Calculated properties

Compound  Symmetry  Case  Method  Result  expt.
lithium zinc fluoride LiZnF3  Cm, no. 8  -  DFT-PBEsol  density 3.97 g/cc  -
UAu2Ga2  I4/mmm  -  DFT-PBE  V/N 20.5 Å3/atom  -
Cd2AsBr  P-4m2  -  AFQMC on cohesion (against r²SCAN)  AFQMC correction to E_coh 0.04 eV per atom  -
MnVO(PO4)  C2/c, no. 15  -  r²SCAN+rVV10  E_f -2.46 eV per atom  -
CuMnF4  P21  -  r²SCAN+U  site magnetic moment (max.) 4.24 μB; volume magnetization μ0M 0.69 T  -
lithium manganese telluride LiMnTe2  I-42d, no. 122  double counting: fixed, kelvin: 600  PBEsol+DMFT at 600 K with a fixed double counting, paramagnetic  paramagnetic DMFT band gap 0.0 eV; maximum persistent local magnetic moment along one axis in the paramagnetic state (DMFT) 4.0 μB; largest equal-time local moment along one axis in DMFT 4.08 μB  -
4H-CdI2  -  -  r²SCAN+rVV10  V/N 35.9 Å3/atom  CdI2 (P3m1): volume = 35.47 Å³/atom (diffraction)
lead lutetium oxide PbLu2O4  Cmcm, no. 63  -  DFT-HSE06  E_f -2.79 eV per atom  -
CaMn2O4  Cmcm  -  r²SCAN+rVV10  density 4.86 g/cc; formation energy ΔEcp relative to the most competing phases 48 meV per atom; cohesive energy (E_coh) 5.44 eV per atom  CaMn2O4 (marokite, Pbcm): density = 4.64 g/cm³ (single crystal)
titanium iridium phosphide TiIrP  P63mc, no. 186  -  DFT-HSE06  calculated bandgap 0.06 eV  -
YIr2B2  Fddd  -  DFT-r2SCAN  magnetic moment 0.00 μ_B/atom  -
Na2Bi2Al3F17  P-1  no spin  r²SCAN+rVV10  bulk modulus K 48 GPa  -
titanium lead hydride Ti3PbH3  Pm-3n, no. 223  -  DFT-r2SCAN  density 7.41 g/cc; formation energy ΔEcp relative to the most competing phases -16 meV per atom; cohesive energy (E_coh) 3.83 eV per atom; D(EF) 0.60 per eV per atom  -
Cr-Au compound CrAu2  C2/m, no. 12  -  DFT-r2SCAN  bulk modulus K 133 GPa  -
D019 Fe3Ga  P63/mmc, no. 194  -  DFT-PBE  magnetic moment 1.66 μ_B/atom  -
lanthanum yttrium silver arsenide LaYAg2As4  Cm, no. 8  -  r²SCAN+rVV10  density 7.20 g/cc; cohesive energy (E_coh) 4.30 eV per atom; D(EF) 0.135 per eV per atom  -
sodium lithium beryllium chloride NaLiBeCl4  Ama2, no. 40  -  DFT-PBE  density 1.90 g/cc; formation energy ΔEcp relative to the most competing phases 23 meV per atom; cohesive energy (E_coh) 3.42 eV per atom  -
sodium bismuth oxide NaBiO2  Fdd2, no. 43  -  DFT-HSE06  calculated bandgap 2.48 eV  -
2H-WSeS  P63mc  -  r²SCAN+D4  calculated bandgap 1.10 eV  WSeS (P3m1): optical gap = 1.84 eV (film, 1 layer, photoluminescence band centre)
Ni3ZnN  Pm-3m  -  DFT-PBE  bulk modulus K 195 GPa  -
LaBiIrO6  P-1  -  DFT-r2SCAN  magnetic energy difference ΔE = E_other − EFM (lowest-energy other order) -183 meV per magnetic atom  -
ordered CoTe0.5Se1.5  Pc, no. 7  -  DFT-r2SCAN  E_f -0.28 eV per atom  -
lithium magnesium iron nitride Li4MgFeN4  Pmmn, no. 59  -  DFT-r2SCAN  V/N 10.1 Å3/atom  -
thallium mercury sulfide Tl2Hg3S4  C2/c, no. 15  -  DFT-HSE06  calculated minimum vertical gap between the valence and conduction bands 2.38 eV  -